Calculated properties

Formula & Symmetry & System & experiment & Functional & Result \\
\hline
Pd8Mn & I4/mmm & ferromagnetic order & - & GGA-PBEsol & net magnetization 0.58 μB per atom \\
C5H5ClIN & P21/m & uniaxial [001] strain of -2.25%, laterally clamped & - & rVV10 & conduction-band effective mass 2.07 m₀ \\
MgHg2Zn2Se5 & R3m & - & - & rev-vdW-DF2 & computed band gap 0.00 eV \\
Ca2Cu3AlGa4 & P-4m2 & - & - & GGA-PBEsol & heat of formation -0.35 eV/atom \\
cubic Laves phase YCo2 & Fd-3m & - & - & vdW-DF2 & density of states within about 0.2 eV of the Fermi energy 1.166 states/eV per atom; degree of spin polarisation around E_F -68.02 %; maximum site-projected spin moment 1.115 μ_B \\
Ti2InN & P63/mmc & +3% biaxial strain parallel to (0001) & - & GGA-PBEsol & cell volume per atom 14.5 Å^3/atom \\
Co7Ni2 & P-31m & - & - & r2SCAN+rVV10 & cell volume per atom 10.6 Å^3/atom \\
In4Al3P3As4 & R3m & P = 4.5 GPa & - & revPBE0 & computed lowest direct band-gap energy E_dir 2.596 eV \\
CoPd2Ni5 & Cmmm & - & - & EAM (force field) & K_0 160 GPa \\
BeAu2SiTe4 & I-42m & - & - & AM05 & cell volume per atom 27.3 Å^3/atom \\
MnFe5GeGa & Amm2 & +1% strain applied along the [010] axis & - & HSE & net magnetization 2.33 μB per atom \\
ZrPt4Se8Te2 & P3m1 & on the lattice of VPt4Se8Te2 & - & r2SCAN+D3(BJ) & density of states within about 0.4 eV of the Fermi energy 0.250 states/eV per atom; G_Hill 32.76 GPa; Young's modulus (Voigt–Reuss–Hill average) 81.96 GPa; elastic tensor component C11 165.7 GPa; elastic tensor component C12 53.96 GPa; elastic tensor component C13 35.26 GPa \\
Cs2RbFeF6 & I4/m & - & - & PET-OMat-S (machine-learned potential) & cell volume per atom 20.6 Å^3/atom \\
Cu2GeTe3 & Cc & - & Cu2GeTe3 (phase not stated): formation enthalpy = -92 kJ/mol (298 K, EMF) & GGA-PBEsol & heat of formation -0.03 eV/atom \\
Ge3S2Te4 & P3m1 & P = 1 GPa & - & LDA & density of states within about 0.2 eV of the Fermi energy 0.615 states/eV per atom \\
Mg2InSbO6 & R3 & -1% uniaxial strain along [0001] & - & HSE & computed band gap 4.14 eV \\
Mn3Co & P63/mmc & P = 2 GPa & - & GGA-PBEsol & K_0 317 GPa \\
BaAg2GeSSe3 & P1 & - & - & r²SCAN & hole effective mass (harmonic mean over directions) 0.401 m₀ \\
Ga2TeSe & P-6m2 & - & GaTe0.5Se0.5 (alloy, monoclinic, C2/m): band gap = 1.8 eV (nanostructure, photoluminescence) & HSEsol & computed band gap 0.88 eV \\
Sc4AuNi2Zn & R-3m & - & - & r2SCAN-L & density of states within about 0.2 eV of the Fermi energy 0.758 states/eV per atom \\
BaCd2 & Imma & - & - & r²SCAN & cell volume per atom 31.8 Å^3/atom \\
RhSbS & Pmn21 & +1.5% strain applied along the [100] axis & - & GGA-PBEsol & cell volume per atom 18.8 Å^3/atom \\
tetragonal tungsten bronze K3Li2Nb5O15 & P4/mbm & +3% biaxial strain parallel to (110) & unstrained K3Li2Nb5O15 (P4bm): band gap = 3.2 eV (298 K) & r²SCAN & computed band gap 2.01 eV \\
Mg2TlSbN4 & Pmn21 & - & - & HSE & density 6.278 g/cm^3; mean nearest-neighbor separation 2.043 Å; lattice parameter a 6.903 Å; lattice parameter b 5.949 Å; c-axis lattice parameter 5.549 Å; avg. NN distance at the Tl site (4 neighbors) 2.243 Å \\